Cu2MoO4(SeO3) (P21/c): theory against experiment

### Density
| source | value | notes |
|---|---|---|
| r2SCAN+U+rVV10 | 4.69 g/cm³ | calculated |
| r2SCAN+rVV10 | 4.71 g/cm³ | calculated |
| expt. | 4.607 g/cm³ | calculated from unit cell, X-ray |

### Volume
| source | value | notes |
|---|---|---|
| r2SCAN+U+rVV10 | 13.33 Å³/atom | calculated |
| r2SCAN+rVV10 | 13.28 Å³/atom | calculated |
| expt. | 13.56 Å³/atom | 293 K, diffraction |